DFT results

Q: What does HSE06@PBE give for a two-dimensional crystal of tungsten ditelluride?
A: The theoretical band-gap energy is 1.7 eV.

Q: What does r2SCAN give for KCaZrNbO6 (F-43m)?
A: The theoretical band-gap energy is 2.9 eV.

Task: estimate the PW91 result for La2NP (R-3m) (-0.5% biaxial strain in the (0001) plane).
Answer: theoretical band-gap energy 0.0 eV

Task: estimate the HSE06 result for C2 In1 Ta1 (P63mc) (on the lattice of InVC2).
Answer: theoretical band-gap energy 0.9 eV

Q: What does PBE+D3 give for Bi1 Rb1 (P4/mmm)?
A: The theoretical band-gap energy is 0.0 eV.

Task: estimate the RPBE result for C4 Ta3 V1 (P21/m).
Answer: theoretical band-gap energy 0.0 eV

Q: What does HSE06@PBE give for Cl6 Cs1 Ge2 K1 (P4/mmm)?
A: The theoretical band-gap energy is 1.2 eV.

Task: estimate the HSE06@PBE result for BeCd3S2Se2 (P3m1) (-0.5% biaxial strain in the (11-20) plane).
Answer: theoretical band-gap energy 1.8 eV

Q: What does GW (G₀W₀@PBE) give for cubic calcium titanate?
A: The theoretical band-gap energy is 3.3 eV.
Experimentally, CaTiO3 (Pnma) has a band gap of 3.49 eV.

Q: What does HSE06 give for Ba2 O6 Ti1 Zr1 (P4/mmm)?
A: The theoretical band-gap energy is 3.7 eV.
As measured, Ba2 O6 Ti1 Zr1 (alloy, Pm-3m) has a band gap of 3.3 eV (diffuse reflectance).

Task: estimate the LDA result for TiGeO4 (Pnc2) (on the lattice of SnGeO4).
Answer: theoretical band-gap energy 2.0 eV

Task: estimate the LAK result for Al2 Ga1 N6 Sc3 (Amm2) (-1.2% biaxial strain in the (100) plane).
Answer: theoretical band-gap energy 2.2 eV

Task: estimate the HSE06@PBE result for Al1 Ga1 O3 (Cm) (+1.5% uniaxial strain along [001]).
Answer: theoretical band-gap energy 4.9 eV
Experiment gives Al1 Ga1 O3 (alloy, R-3c) a band gap of 6.45 eV (film, XPS energy-loss onset).

Task: estimate the PBE+D3(BJ) result for Bi2 F2 Sb1 Ta1 (P-6m2).
Answer: theoretical band-gap energy 0.0 eV

Q: What does HSE06@PBE give for 4H-SiC (P63mc) (+4.5% biaxial strain in the (0001) plane)?
A: The theoretical band-gap energy is 2.8 eV.
Experimentally, unstrained SiC (4H, P63mc) has a band gap of 3.26 eV (300 K).

Task: estimate the AM05 result for Ga6N5P (P3m1).
Answer: theoretical band-gap energy 0.0 eV

Task: estimate the PW91 result for barium chloride (Pnma) (-3.6% biaxial strain in the (001) plane).
Answer: theoretical band-gap energy 4.7 eV

Q: What does PW91 give for As2 Ga1 In1 (P3m1)?
A: The theoretical band-gap energy is 0.0 eV.
As measured, Ga0.5In0.5As (alloy) has a band gap of 0.8 eV (polycrystal, 100 K, direct, n = 5e16 to 2.5e18 cm-3, photoconductivity).

Task: estimate the PBEsol result for Ge1 Ru4 Si3 (R3) (-1.5% biaxial strain in the (0001) plane) (remark: doubtful: the gap is so narrow that the bands may be crossed or inverted).
Answer: theoretical band-gap energy 0.1 eV

Task: estimate the HSE06@PBE result for Mo3 S4 Se4 W1 (P3m1).
Answer: theoretical band-gap energy 0.9 eV

Task: estimate the PBE+U result for PZT 50/50 (Fm-3m).
Answer: theoretical band-gap energy 2.5 eV

Task: estimate the LDA result for Al3 As4 B1 (P-43m).
Answer: theoretical band-gap energy 0.6 eV

Q: What does PBE give for rhombohedral barium titanate?
A: The theoretical band-gap energy is 2.6 eV.
Experimentally, BaTiO3 (P4mm) has a band gap of 3.1 eV (bulk).

Task: estimate the PBEsol+D3 result for Ag6 Cl8 Mg1 (Fm-3m) (+1.6% biaxial strain in the (110) plane, other dimensions held).
Answer: theoretical band-gap energy 1.2 eV